Simulation summary

DFT-PBE predicts that ThPb [P2₁3] has an average volume per atom of 31.6 Å^3/atom. Measurements on ThPb (I41/amd) find a volume of 29.15 Å³/atom (diffraction).

HSE06+D3 gives magnesium hydrogen sulfate (Mg(HSO₄)₂) [C2/c] an average volume per atom of 12.1 Å^3/atom.